Simulation summary

ZrSi2Ge3 (P3m1); HISS+SOC; computed direct gap E<sub>g</sub>,dir: 0.359 eV
In<sub>3</sub>Ga<sub>3</sub>As<sub>2</sub>P<sub>4</sub> (#25); HSE; computed direct gap E<sub>g</sub>,dir: 1.352 eV; hole conductivity effective mass (directional harmonic mean): 0.180 m0
Ag2ZnSiS4 (Pc), +3% biaxial strain in the (010) plane, other dimensions held; DD-r2SCANH+SOC; computed direct gap E<sub>g</sub>,dir: 3.342 eV; vs experiment: unstrained Ag2ZnSiS4 (Pc): optical gap 3.28 eV (at an unstated temperature, by diffuse reflectance spectroscopy)
LiNbO3-type lithium tantalate, under biaxial strain of -1.6% in the (10-10) plane; SCAN0; computed direct gap E<sub>g</sub>,dir: 6.480 eV; vs experiment: unstrained LiTaO3 (R3c): smallest direct gap 4.9 eV (298 K)